Computed values

r²SCAN+rVV10 run on Zn₇Cs₄Te₅O₂₄ [P312] finished: mass per unit volume = 4.89 g/cm³, energy relative to competing phases = 37 meV atom⁻¹, E_coh = 3.88 eV/atom
DFT-r2SCAN run on Sc₃Ni₂B₂N₃ [I4/mmm] finished: bulk modulus B_0 = 215 GPa
PBE+U run on MnF3 [C2/m] finished: theoretical minimum direct band gap = 2.43 eV
PBEsol+DMFT at 600 K with a fixed double counting run on MnCuGe [F-43m], double counting: fixed, kelvin: 600 finished: minimum of the magnetic-ion character at the VBM and at the CBM (DMFT, 0 if gapless or if the gap is set by a wide band) = 0.0 %
r²SCAN+rVV10 run on PbTlPS₄ [Pnma] finished: magnetization M = 0.00 Bohr magnetons per atom
r²SCAN+U run on Cs2KCo2O5 [Cm] (remark: the magnetic order is undecided) finished: max. atomic moment = 2.87 Bohr magnetons, μ_0M_s = 0.05 T, energy gain of the FM state over the most stable alternative spin configuration = -296 meV per magnetic atom
r²SCAN+rVV10 run on OsThO₄F₄ [F4̄3m] finished: magnetization M = 0.00 Bohr magnetons per atom
r²SCAN+rVV10 run on CoCs₄S₂I₂ [Immm] finished: magnetization M = 0.00 Bohr magnetons per atom
r²SCAN+U run on FeCsF₄ [P4/nmm] finished: mass per unit volume = 4.40 g/cm³, energy relative to competing phases = -16 meV atom⁻¹
r²SCAN+U run on V₂FeNiLiO₈ [Cm], element: Li finished: mean binding energy of the Li = 4.56 eV per atom, mean voltage for removing all the Li = 4.56 V, swelling with the Li, against the emptied crystal = 5.1 %, energy above rivals with all the Li removed = 53 meV per atom, mean voltage of taking out all its Li = 4.56 V
r²SCAN+U run on Co₂Mg₄GeO₈ [P4/nmm] finished: heat of formation = -2.37 eV/atom
r²SCAN+U run on FeCdF₄ [P2/c] finished: max. atomic moment = 3.46 Bohr magnetons, μ_0M_s = 0.00 T, energy gain of the FM state over the most stable alternative spin configuration = -3 meV per magnetic atom
DFT-PBE run on BiCaBa₂O₆ [R3̄] finished: average volume per atom = 16.6 A^3/atom
r²SCAN+rVV10 run on CuTe₂Cl [P2₁] finished: average volume per atom = 28.1 A^3/atom; vs lab value: CuTe2Cl (P21/c): volume 27.39 Å³/atom (diffraction)
DFT-r2SCAN run on PdO₂H₂ [C2] finished: magnetization M = 0.00 Bohr magnetons per atom
DFT-r2SCAN run on RaSrHf2O6 [P4/mmm] finished: average volume per atom = 14.5 A^3/atom
r²SCAN with spin-orbit coupling in second variation run on Cs2TlCrF6 [Fm-3m] finished: μ_orb of the most magnetic atom (r2SCAN) = -0.028 Bohr magnetons
r²SCAN+rVV10 run on FeCs₂SbS₄ [C2] finished: average volume per atom = 34.0 A^3/atom
DFT-PBE run on Li2MnF4 [I4/mmm] finished: theoretical energy band gap = 2.67 eV
DD-RSH-CAM run on LBO (LiB3O5) [Pna21] finished: theoretical energy band gap = 11.06 eV; vs lab value: band gap 7.78 eV (298 K, direct)
DFT-r2SCAN run on PtAcH₅ [P2₁] finished: magnetization M = 0.00 Bohr magnetons per atom
derived from the RPA on formation and cohesion (on PBEsol's orbitals) run on PbY [Cmcm] finished: energy of formation of the compound per atom of lead at the RPA level = -1.28 eV
DFT-r2SCAN run on Th2Ni3S2 [P21/c] finished: mass per unit volume = 8.91 g/cm³, energy relative to competing phases = 127 meV atom⁻¹, E_coh = 5.67 eV/atom, Fermi-level density of states = 0.49 per eV per atom
DFT-r2SCAN run on AlLi₃P₂ [Ibam] finished: magnetization M = 0.00 Bohr magnetons per atom
DFT-PBE run on Ba₂OTe [P4/nmm] finished: average volume per atom = 32.7 A^3/atom; vs lab value: volume 31.49 Å³/atom (200 K, diffraction)
DFT-r2SCAN run on BiPtRh₃Mg₃ [R3̄m] finished: mass per unit volume = 10.24 g/cm³, E_coh = 4.18 eV/atom, Fermi-level density of states = 0.39 per eV per atom
PBEsol+DMFT at 600 K with a fixed double counting run on FeCsP [P4/nmm], double counting: fixed, kelvin: 600 finished: minimum of the magnetic-ion character at the VBM and at the CBM (DMFT, 0 if gapless or if the gap is set by a wide band) = 0.0 %
DD-RSH-CAM with spin-orbit coupling run on CdNaCl₃ [R3̄] finished: theoretical energy band gap = 7.27 eV
r²SCAN+U run on GeVO₄ [I4₁md] finished: magnetization M = 0.00 Bohr magnetons per atom
DFT-r2SCAN run on Pd₂LiF₅ [C222₁] finished: average volume per atom = 12.3 A^3/atom
DFT-r2SCAN run on HfZnN₂ [P6₃mc] finished: average volume per atom = 12.1 A^3/atom
HSE06+D3 run on CuSbSCl₂ [Cmcm] finished: average volume per atom = 20.5 A^3/atom